DFT results

BaSrAl₂F₁₀ [C2]
functional: DFT (PBEsol)
mean atomic volume: 15.5 Å³/atom

Hf₄Si₂CN [P3̄m1]
functional: HSE12s
mean atomic volume: 15.1 Å³/atom

FeRh2Ge [I4/mmm], spins parallel
functional: DFT-LDA
mean atomic volume: 12.8 Å³/atom

TiNb₂Ru₄Al [R3̄m], biaxial ε∥ = +2%, (0001) plane
functional: hybrid DFT (HSE06)
mean atomic volume: 15.0 Å³/atom

Ca2Lu3ScO8 [Cm]
functional: DFT (PBEsol)
mean atomic volume: 12.8 Å³/atom

KNiO₆I [P312], uniaxial strain ∥ [0001]: +2.4%
functional: hybrid DFT (HSE06)
mean atomic volume: 14.6 Å³/atom

As₄Te₃ [R3̄m], biaxial ε∥ = -1.6%, (0001) plane
functional: DFT (PBEsol)
remark: doubtful: it relaxed to a cell whose proportions differ from the given one's by over 8%
mean atomic volume: 24.5 Å³/atom

Cu₂HgGeTe₄ [Aem2]
functional: PET-MAD-S 1.6 (machine-learned potential)
mean atomic volume: 29.1 Å³/atom

Cu₄MnSi₂S₇ [C2]
functional: DFT (PBEsol)
mean atomic volume: 17.4 Å³/atom

TaAl₈ [I4/mmm]
functional: HISS+SOC
mean atomic volume: 16.1 Å³/atom

Cd2Zn2Se3Te [C2]
functional: hybrid DFT (HSE06)
mean atomic volume: 27.3 Å³/atom

V₄Pd₅Pt₃ [C2], biaxial ε∥ = +1.5%, (001) plane
functional: DFT (PBEsol)
mean atomic volume: 14.2 Å³/atom

CB4Cl6O [R3m], at 0.5 GPa
functional: rev-vdW-DF2
mean atomic volume: 20.1 Å³/atom
expt.: CB4Cl6O (R3m) at ambient pressure: volume 22.69 Å³/atom (292 K, diffraction)

CoTi₂S₄ [C2/m]
functional: DFT (PBEsol)
mean atomic volume: 14.8 Å³/atom

Co₅Al₄ [I4/mmm], biaxial ε∥ = -3%, (001) plane
functional: MEAM (force field)
mean atomic volume: 12.1 Å³/atom

Mg₃Y₃RhAgAu [P6̄]
functional: DFT (PBEsol)
mean atomic volume: 21.7 Å³/atom